Simulation summary

CuTlAl (space group Fmmm, no. 69) by AM05 → density of states N(E) averaged over approximately EF ± 0.2 eV 0.376 states/eV per atom
fluorite HfO2 by PBE → mean atomic volume 10.9 Å3/atom [experimental value: volume 11.15 Å³/atom (diffraction)]